Computed values

MACE-MPA-0 (machine-learned potential) gives Pd3Ag (I4/mmm) a volume of 16.1 Å³ per atom.
DFT-r2SCAN predicts that PtK2C2 (P-3m1) has a volume of 23.8 Å³ per atom.
MACE-MPA-0 (machine-learned potential) gives ordered Hf0.4Ti0.6N (R-3m) (-0.5% uniaxial strain along [0001]) a volume of 10.4 Å³ per atom.
PET-OMAD-S (machine-learned potential) predicts that ordered Sn0.4Ge0.6Se0.4Te0.6 (Cm) (-1.5% biaxial strain in the (001) plane) has a volume of 26.0 Å³ per atom.
DFT-PBE predicts that Ni4LaB4 (P42/n) has a volume of 11.0 Å³ per atom.
DFT-PBEsol predicts that PbSiGe2 (P3m1) (-1.5% uniaxial strain along [11-20]) has a volume of 25.8 Å³ per atom.
SevenNet-l3i5 (machine-learned potential) gives Sb2AlAs3 (P3m1) a volume of 32.3 Å³ per atom.
DFT-PBE gives Zn2CdMg3Se6 (P3m1) a volume of 26.3 Å³ per atom.
PBE+D3(BJ) gives SnGa2CdO6 (P-3m1) (-2% biaxial strain in the (0001) plane) a volume of 12.4 Å³ per atom.
PET-OMAD-S (machine-learned potential) predicts that SnNiCuPd (F-43m) (at 7.5 GPa) has a volume of 13.5 Å³ per atom.
In the lab, ScB2 (P6/mmm) shows a volume of 10.08 Å³/atom (diffraction). DFT-r2SCAN predicts that AlB2-type scandium diboride (P6/mmm) has a volume of 10.1 Å³ per atom.
SevenNet-l3i5 (machine-learned potential) predicts that Mn2YCsO6 (P-6m2) has a volume of 13.7 Å³ per atom.